DFT results

formula & space group & system & observed & theory & remark & result \\
\hline
YNi4Sn & Cmmm & - & - & DFT (r2SCAN) & - & lowest zone-center optical phonon frequency (negative if imaginary) 91.99 cm^-1 \\
Hf$_2$PdSi$_2$ & Immm, #71 & - & - & HISS & - & volume 16 Å³ per atom \\
AgCuIn$_2$Te$_4$ & I$\bar{4}$2m, #121 & +2% biaxial strain parallel to (001) & - & PET-OMat-S (machine-learned potential) & - & volume 33 Å³ per atom \\
Ca2CN2I2 & C2/m & - & - & DFT (PBEsol) & doubtful & hole effective mass (harmonic mean over directions) 0.793 m_e \\
tantalum disilicide & Cmcm, #63 & - & - & DFT (r2SCAN) & without LO-TO splitting & highest optical phonon frequency at Γ 449 cm^-1 \\
Heusler MnCo2Si & Fm-3m & -1% biaxial strain in the (001) plane & unstrained MnCo2Si (L2_1 full Heusler, Fm-3m): saturation moment per atom = 1.248 μB (100 K, SQUID magnetometry) & DFT (LDA) & - & magnetic moment 1.2 Bohr magnetons per atom \\
K2Li2PtO4 & C2/m & +0.5% uniaxial strain along [001] & - & DFT (r2SCAN) & without LO-TO splitting & highest optical phonon frequency at Γ 711 cm^-1 \\
Y$_2$SnMoO$_8$ & I$\bar{4}$, #82 & - & - & DFT (PBEsol) & doubtful & electron effective mass m* 3.35 m_e \\
YCoIn$_2$ & Cmcm, #63 & - & - & DFT (PBEsol) & - & mean density of states in a window of roughly ±0.4 eV centred on E$_F$ 0.804 states/eV per atom; modulus of rigidity (Hill average) 35.37 GPa; aggregate Young's modulus Y (VRH) 94.17 GPa; frequency of the highest optical mode at Γ in the computed cell 205.8 cm^-1; polycrystalline Poisson's ratio ν (Hill average) 0.331; speed of sound (longitudinal, polycrystalline) 4.219 km/s \\
BaSrB$_2$S$_5$ & P1, #1 & - & - & DFT (r2SCAN) & - & frequency of the highest optical mode at Γ in the computed cell 923.7 cm^-1; enthalpy of mixing ΔH$_{mix}$ from the P1 end members Sr$_2$B$_2$S$_5$ and Ba$_2$B$_2$S$_5$ 17.22 meV per atom \\
Mn3Ga & Fm-3m & - & - & DFT (PBEsol) & not the ground state & E$_{form}$ 0.0 eV atom⁻¹ \\
RuCoNiAl$_3$ & P4mm, #99 & - & - & MACE-MPA-0 (machine-learned potential) & - & K$_0$ 178 GPa \\
scandium nitride & P$\bar{6}$m2, #187 & - & ScN (rock-salt, Fm-3m): smallest direct gap = 2.1 eV & rSCAN & - & calculated minimum vertical band gap 0.184 eV \\
SnPbTe$_2$ & R$\bar{3}$m, #166 & - & - & MS1 & - & volume 33 Å³ per atom \\
wurtzite indium arsenide & - & - & InAs (F-43m): volume = 27.79 Å³/atom (diffraction) & DFT (LDA) & - & volume 27 Å³ per atom \\
BaY & P$\bar{3}$m1, #164 & - & - & DFT (r2SCAN) & - & E$_{form}$ 0.2 eV atom⁻¹ \\